Calculated properties

In2Ga3AlN6 in P3m1, trigonal by r2SCAN => minimum optical phonon frequency ω_min at the Γ point (imaginary modes negative) 57.49 cm^-1
Cu2CoVF7 in Imma by PBE+U => lattice parameter along the a axis 7.573 angstrom, lattice constant b 10.67 angstrom, c-axis lattice parameter 7.101 angstrom
VWC2 in P-6m2, hexagonal by SevenNet-l3i5 (machine-learned potential) => mean atomic volume 11.4 A^3/atom
PtSSe in P-3m1, trigonal, P-3m1-ordered, unlike-pair fraction 25% by MACE-MPA-0 (machine-learned potential) (remark: doubtful: it includes the strain energy of another functional's geometry) => total energy with respect to the P3m1 configuration with 25% unlike-atom pairs -4.897 meV per atom
Hf2Zr3O10 in I4/mmm, tetragonal, (001)-plane biaxial strain: +2.25% by PBE => CBM effective mass 0.88 m_e
4H-C by non-SCC DFTB (tight binding) => mean atomic volume 5.7 A^3/atom; vs experimental value: C (Fd-3m): volume = 5.67 Å³/atom (313 K, diffraction)
SnSiO4 in Cmmm, orthorhombic, shear strain of +5.4% between the [100] and [001] directions by r2SCAN+D3(BJ) (remark: doubtful: it includes the strain energy of another functional's geometry) => strain energy 18.41 meV per atom
HfIr2NiSi4 in Pm by PBE => E_f -0.44 eV/atom
Be5Pd in F-43m, cubic, (110)-plane biaxial strain: -1% by PBEsol => calculated energy band gap 0.00 eV
Ir3NiSi4 in Pm, monoclinic by PBEsol => mean atomic volume 13.7 A^3/atom
PF4I in P4/nmm, tetragonal by PBE+D3(BJ) => CBM effective mass 0.47 m_e
Li2ScBiS4 in C2/m, monoclinic by MACE-MPA-0 (machine-learned potential) => mean atomic volume 20.0 A^3/atom